Simulation summary

| formula | symmetry | case | theory | remark | result | expt. |
|---|---|---|---|---|---|---|
| ZnAuPd | Cm | biaxial ε_∥ = -2.25%, (001) plane | r2SCAN+SOC | - | density of states within about 0.2 eV of the Fermi level 0.237 states/eV per atom; energy relative to the unstrained cell 10.28 meV/atom; mean in-plane stress, positive in tension -4.836 GPa | - |
| BiSnCu | P63mc | P = 1 GPa | HSE06 | doubtful: it relaxed to a cell whose proportions differ from the given one's by over 8%; without LO-TO splitting | highest zone-center phonon frequency 154 cm⁻¹ | - |
| KSeO4 | P-1 | - | MACE-MPA-0 (machine-learned potential) | - | volume 18.4 Å³ per atom | - |
| RhCoCs2S4 | Imm2 | - | PET-OMat-S (machine-learned potential) | doubtful: it relaxed to a cell whose proportions differ from the given one's by over 8% | transverse speed of sound in a polycrystal 1.422 km/s; elastic Debye temperature 154.0 K | - |
| Hf6CNO | P312 | uniaxially strained by -1.5% along [1-100] | r2SCAN | - | mean transverse strain 0.387 % | - |
| Li4CaSb2 | R-3m | - | r2SCAN | - | formation energy -0.90 eV per atom | - |
| ZnPt2Cu | I-4m2 | - | TM | - | volume 13.8 Å³ per atom | - |
| TiCu3LiTe4 | P-43m | biaxial ε_∥ = +1.5%, (111) plane | PET-MAD-S 1.6 (machine-learned potential) | - | lowest optical phonon at the zone centre (negative if imaginary) 56.31 cm⁻¹ | - |
| InIr2Y2 | Immm | biaxial ε_∥ = +3%, (100) plane | PBEsol | - | volume 21.5 Å³ per atom | - |
| AlV2C MAX phase | P63/mmc | biaxial ε_∥ = -1.5%, (11-20) plane | r2SCAN | - | volume 11.6 Å³ per atom | - |
| Pb3CaTe2Br4 | Pm | - | rVV10 | - | volume 35.0 Å³ per atom | - |
| Pt8Pd2ZnHg | I4/mmm | - | r2SCAN | - | density 18.31 g/cm³; mean distance to the nearest neighbour 2.779 Å; lattice constant a 3.961 Å; lattice constant c 23.58 Å; mean distance from the Pd site to its 12 nearest neighbours 2.774 Å | - |
| ordered In0.75Al0.25Sb0.25As0.75 | Cm | - | PBE0 | - | computed band gap 1.07 eV | - |
| Mg2ZrN2 | P-3m1 | -3% uniaxial strain along [0001] | PET-OMat-S (machine-learned potential) | - | energy relative to the unstrained cell 6.329 meV/atom; uniaxial stress, positive in tension -4.936 GPa | - |
| Ba2La4SO7 | R3m | +4.5% biaxial strain in the (0001) plane | BLYP | - | energy relative to the unstrained cell 35.17 meV/atom; mean in-plane stress, positive in tension 5.362 GPa | - |
| YTaGa | P4/nmm | - | SevenNet-l3i5 (machine-learned potential) | - | lowest optical phonon at the zone centre (negative if imaginary) 61.49 cm⁻¹ | - |
| TiZrHfTeS5 | P1 | - | optB86b-vdW | doubtful: it includes the strain energy of another functional's geometry | energy of mixing from HfZrTiS6 and HfZrTiTe6 in the R3 structure 10.46 meV/atom | - |
| IrSi | P4/nmm | - | PBEsol | - | volume 13.7 Å³ per atom | IrSi (Pnma): volume = 13.99 Å³/atom (diffraction) |
| ordered Zn0.5Cd0.5SnPAs | C2 | uniaxially strained by +2% along [001] | PET-MAD-S 1.6 (machine-learned potential) | - | lowest optical phonon at the zone centre (negative if imaginary) 64.69 cm⁻¹ | - |
| Sn3Ag2 | P-3m1 | in the unit cell of Ag2In3 | PBEsol | - | lowest optical phonon at the zone centre (negative if imaginary) 44.64 cm⁻¹ | - |
| Cu5Ge | R32 | - | PET-OMat-S (machine-learned potential) | - | shear modulus (Hill average) 39.81 GPa; Young's modulus (Hill average) 108.2 GPa; elastic constant C11 177.6 GPa; elastic constant C12 119.0 GPa; elastic constant C13 83.93 GPa; elastic constant C33 218.3 GPa | - |
| Rh2Ru4WTa | C2/m | - | PBEsol | - | elastic Debye temperature 457.6 K | - |
| ilmenite-type ZnSnO3 | R-3 | - | RS-DDH | - | computed band gap 3.98 eV | optical gap = 3.7 eV (at an unstated temperature, by optical absorption) |
| Cu5AgPt2 | I4/mmm | - | PET-OMAD-S (machine-learned potential) | - | volume 13.0 Å³ per atom | - |